Formula & Space group & System & Theory & Remark & Result & experiment \\
\hline
WRh2Cu & Pmmm & - & optB88-vdW & - & volume per atom 14.0 A^3/atom & - \\
Rb$_3$AuI$_2$ & No. 71 & - & PET-MAD-S 1.6 (machine-learned potential) & without LO-TO splitting & top zone-centre optical mode 89 cm-1 & - \\
Ag$_4$S$_3$ & No. 141 & - & MACE-MPA-0 (machine-learned potential) & - & K$_0$ 48 GPa & - \\
Sc2Si2S7 & C2/m & - & GGA-PBEsol & - & lowest q = 0 optical phonon frequency ν$_{opt}$ (minus sign if imaginary) -161.5 cm-1; mean electronic dielectric constant ε$_∞$ 7.657; orientationally averaged refractive index in the long-wavelength limit 2.767 & - \\
ZrRuAl$_2$ & No. 216 & - & r²SCAN & - & volume per atom 15.9 A^3/atom & - \\
PbSi$_3$CGe$_3$ & No. 38 & +2.25% biaxial strain in the (010) plane & r²SCAN & without LO-TO splitting & top zone-centre optical mode 598 cm-1 & - \\
InB4NAs4 & R3m & -1.2% biaxial strain in the (10-10) plane & GGA-PBEsol & - & volume per atom 13.8 A^3/atom & - \\
Ru2Cu & P-6m2 & - & GGA-PBEsol & - & lowest q = 0 optical phonon frequency ν$_{opt}$ (minus sign if imaginary) 62.79 cm-1 & - \\
Be$_2$SnSiP$_4$ & No. 82 & - & GGA-PBEsol & - & Debye temperature Θ$_D$ from the average sound velocity 527.4 K & - \\
MgO2 & Pa-3 & -4.5% biaxial strain in the (001) plane, other dimensions held & GGA-PBEsol & - & lowest q = 0 optical phonon frequency ν$_{opt}$ (minus sign if imaginary) 205.0 cm-1 & - \\
MgLaMn2Al & I-4m2 & - & GGA-PBEsol & - & ΔE$_f$ 0.17 eV atom⁻¹ & - \\
In4AsN3 & Pm-3m & - & HSE & - & DOS within ~0.4 eV of E$_F$ 0.187 states/eV per atom; maximum zone-centre phonon frequency ω$_{max}$ of the modelled cell 340.8 cm-1 & - \\
InGaTe$_2$ & No. 123 & - & r²SCAN & - & DOS within ~0.2 eV of E$_F$ 0.427 states/eV per atom; average electron speed at the Fermi level 8.373 10⁵ m/s; Drude ħω_p (rms average over x, y and z) 5.994 eV; intraband plasma energy for polarisation parallel to the basal plane 6.373 eV; intraband plasma energy for polarisation parallel to the c axis 5.153 eV; orientation-averaged ρλ product 13.98 10⁻¹⁶ Ω m² & - \\
C40 VSi2 & P6222 & -1% biaxial strain in the (11-20) plane & SCAN & - & volume per atom 12.3 A^3/atom & unstrained VSi2 (P6422): volume = 12.82 Å³/atom (diffraction) \\
Be2Cd3S3Se2 & R3m & - & r²SCAN & - & directionally averaged hole effective mass (harmonic mean) 0.437 m_0 & - \\
Zr$_3$Ir$_2$In$_3$ & No. 189 & - & SevenNet-l3i5 (machine-learned potential) & - & volume per atom 20.7 A^3/atom & - \\